Calculated properties

HfSnSSe3 (space group P3m1), V_Se (q = 0) (site 2 of 3), 24-atom supercell by PBE0 => calculated maximum bandgap in the neighbourhood of the Fermi energy 1.740 eV, calculated energy of the lowest unoccupied state relative to the highest occupied state 1.740 eV
Mg9Te8S (space group R3m), long dopant–dopant distance by PBEsol+D3 => calculated maximum bandgap in the neighbourhood of the Fermi energy 2.314 eV, calculated energy of the lowest unoccupied state relative to the highest occupied state 2.314 eV
Ga2AlP2As (space group P3m1), Ga_i (q = 0), 24-atom supercell by PBE+D3 => calculated maximum bandgap in the neighbourhood of the Fermi energy 0.560 eV, calculated energy of the lowest unoccupied state relative to the highest occupied state 0.000 eV
PbCdSSe (space group R3m), O_i (q = 0), 28-atom supercell by HSE => calculated maximum bandgap in the neighbourhood of the Fermi energy 1.838 eV, calculated energy of the lowest unoccupied state relative to the highest occupied state 1.838 eV
AuAsO4 (space group C2/c), V_Au (q = 0), 36-atom supercell by GGA-PBE => calculated maximum bandgap in the neighbourhood of the Fermi energy 1.057 eV, calculated energy of the lowest unoccupied state relative to the highest occupied state 0.000 eV
GaAl2N3 (space group P63mc), Si_Ga, 25% Si doping by GGA-PBEsol (remark: doubtful) => calculated maximum bandgap in the neighbourhood of the Fermi energy 2.448 eV [measured: GaAl2N3 (alloy, P63mc): band gap 4.87 eV (film, optical transmittance and reflectance)]
ordered Sn0.5Si0.5O2 (space group Cmmm), In_Si, substituted fraction x = 1/4 by B3LYP => calculated maximum bandgap in the neighbourhood of the Fermi energy 3.059 eV, calculated energy of the lowest unoccupied state relative to the highest occupied state 0.000 eV
ordered Ge1.5Si1.5N4 (space group P-6), S_N (next to 1 Ge and 2 Si), substituted fraction x = 1/24 by GGA-PBE => calculated maximum bandgap in the neighbourhood of the Fermi energy 2.051 eV, calculated energy of the lowest unoccupied state relative to the highest occupied state 0.000 eV
CdSbS2Br (space group C2/m), Bi_Cd (next to 4 Br and 2 S), substituted fraction x = 1/6 by r²SCAN+D3(BJ) => calculated maximum bandgap in the neighbourhood of the Fermi energy 1.628 eV, calculated energy of the lowest unoccupied state relative to the highest occupied state 0.000 eV
Hf2TiVO8 (space group Pm), Vac_O (q = 0) (site 1 of 8), 24-atom supercell by PBEsol0 (remark: doubtful) => calculated maximum bandgap in the neighbourhood of the Fermi energy 1.724 eV
TiSnS4 (space group P-3m1), neutral Sn vacancy, 24-atom cell by TPSS => calculated maximum bandgap in the neighbourhood of the Fermi energy 0.398 eV, calculated energy of the lowest unoccupied state relative to the highest occupied state 0.398 eV
ordered Ge0.1875Si0.8125 (space group R3m) by DFT-LDA => calculated maximum bandgap in the neighbourhood of the Fermi energy 0.304 eV, calculated energy of the lowest unoccupied state relative to the highest occupied state 0.304 eV
ordered PbS0.5Se0.5 (space group P2/m), V_Pb (q = 0) (site 2 of 4), 24-atom supercell by GGA-PBEsol => calculated maximum bandgap in the neighbourhood of the Fermi energy 0.331 eV, calculated energy of the lowest unoccupied state relative to the highest occupied state 0.000 eV [measured: undoped PbS0.5Se0.5 (alloy, Fm-3m): band gap 0.33 eV (300 K)]
ordered Hf0.5Zr0.5Se2 (space group P-3m1), +1.5% biaxial strain in the (0001) plane by rev-vdW-DF2 => calculated maximum bandgap in the neighbourhood of the Fermi energy 0.246 eV, calculated energy of the lowest unoccupied state relative to the highest occupied state 0.246 eV
ordered Cd0.5Zn0.5Se (space group P-4m2), Zn_Cd (q = 0), 32-atom supercell by HSE06@PBE => calculated maximum bandgap in the neighbourhood of the Fermi energy 1.746 eV, calculated energy of the lowest unoccupied state relative to the highest occupied state 1.746 eV [measured: undoped Cd0.5Zn0.5Se (alloy, F-43m): band gap 2.1 eV (experimental value quoted from Adachi's 2009 compilation)]
Na2TaNbO6 (space group R3), neutral O vacancy (site 2 of 2), 40-atom cell by HSE => calculated maximum bandgap in the neighbourhood of the Fermi energy 2.407 eV, calculated energy of the lowest unoccupied state relative to the highest occupied state 0.000 eV, total spin magnetic moment of the cell 2 μB, largest local spin magnetic moment μ_spin 0.156 μB
CdZn2Te3 (space group P63mc), In_Zn (site 1 of 2), substituted fraction x = 1/12 by PBE+D3(BJ) (remark: doubtful) => calculated maximum bandgap in the neighbourhood of the Fermi energy 0.678 eV
rutile SnO2 (space group P42/mnm), neutral O vacancy, 24-atom cell by HSE06@PBE => calculated maximum bandgap in the neighbourhood of the Fermi energy 1.549 eV, calculated energy of the lowest unoccupied state relative to the highest occupied state 1.549 eV [measured: undoped SnO2 (tetragonal, P42/mnm): band gap 3.6 eV]
ordered Mg0.8Zn0.2O (space group I4/m) by PBE+D3(BJ) => calculated maximum bandgap in the neighbourhood of the Fermi energy 2.987 eV, calculated energy of the lowest unoccupied state relative to the highest occupied state 2.987 eV
ordered CdS0.5Se0.5 (space group P-4m2) by optB86b-vdW => calculated maximum bandgap in the neighbourhood of the Fermi energy 0.595 eV, calculated energy of the lowest unoccupied state relative to the highest occupied state 0.595 eV
CoSb3 (space group Im-3) by r²SCAN0 => calculated maximum bandgap in the neighbourhood of the Fermi energy 1.633 eV, calculated energy of the lowest unoccupied state relative to the highest occupied state 1.633 eV [measured: band gap 0.04 eV (skutterudite, single crystal, Shubnikov-de Haas)]
ordered Mg0.5Zn0.5O (space group P3m1), V_O (q = 0) (next to 1 Mg and 3 Zn), 32-atom supercell by HSE => calculated maximum bandgap in the neighbourhood of the Fermi energy 2.643 eV, calculated energy of the lowest unoccupied state relative to the highest occupied state 2.643 eV [measured: Mg0.5Zn0.5O (alloy): band gap 4.5 eV (film)]
ordered CsMgBr1.5I1.5 (space group Pm) by HSE => calculated maximum bandgap in the neighbourhood of the Fermi energy 4.662 eV, calculated energy of the lowest unoccupied state relative to the highest occupied state 4.662 eV
PbSiC2 (space group P3m1), Al_Si (site 2 of 3), substituted fraction x = 1/9 by GGA-PBEsol => calculated maximum bandgap in the neighbourhood of the Fermi energy 0.339 eV, calculated energy of the lowest unoccupied state relative to the highest occupied state 0.000 eV